Simulation summary

Q: What does PBEsol give for Ba2O6PbTi in Fm-3m, No. 225?
A: The formation energy is -2.49 eV atom⁻¹.

Task: estimate the r2SCAN result for Ga3Mg2SiY6 in I4mm, No. 107.
Answer: formation energy -0.47 eV atom⁻¹

Q: What does PBEsol give for ClH3Rb4 in Pm-3m, No. 221?
A: The formation energy is -0.62 eV atom⁻¹.

Q: What does r²SCAN+SOC give for Si4TiZr5 in P4/m, No. 83?
A: The formation energy is -0.91 eV atom⁻¹.

Task: estimate the GAM result for Br4LiY in C2/m, No. 12 (remark: doubtful: it includes the strain energy of another functional's geometry).
Answer: formation energy -1.68 eV atom⁻¹

Task: estimate the WC result for BaMgSbF in P4/nmm (remark: doubtful: it includes the strain energy of another functional's geometry).
Answer: formation energy -1.99 eV atom⁻¹

Q: What does HSE06 give for Ca3Cd2Cu2As4 in P-3m1?
A: The formation energy is -0.83 eV atom⁻¹.

Q: What does PET-OMat-S (machine-learned potential) give for LaMg2Se6Ta in R-3, No. 148?
A: The formation energy is -1.12 eV atom⁻¹.

When As2Pt (Pa-3) is measured, the formation enthalpy is -0.6071 eV/atom (powder, 298 K, torsion effusion decomposition pressures).
Task: estimate the SevenNet-l3i5 (machine-learned potential) result for sperrylite (As2Pt).
Answer: formation energy -0.53 eV atom⁻¹

Q: What does HSE06 give for HfIn6 in Fm-3m, No. 225?
A: The formation energy is -0.06 eV atom⁻¹.

Q: What does OFR2 give for CaGa2N2P2Si in Fmm2, No. 42?
A: The formation energy is -0.57 eV atom⁻¹.

Q: What does HSE06 give for Al3AuNi4 in P4/mmm, No. 123 (remark: doubtful: it includes the strain energy of another functional's geometry)?
A: The formation energy is -0.53 eV atom⁻¹.

Q: What does RPA@r²SCAN give for SW in P-6m2, No. 187?
A: The formation energy is 0.05 eV atom⁻¹.

Q: What does r2SCAN give for Sr6Al4AsP7 in P1?
A: The formation energy is -1.20 eV atom⁻¹.

Task: estimate the BLYP result for Ag2CTi2 in R-3m, No. 166 (remark: doubtful: it includes the strain energy of another functional's geometry).
Answer: formation energy -0.44 eV atom⁻¹

Q: What does mBEEF give for CdZn4Se4Te in Imm2 (remark: doubtful: it includes the strain energy of another functional's geometry)?
A: The formation energy is -0.67 eV atom⁻¹.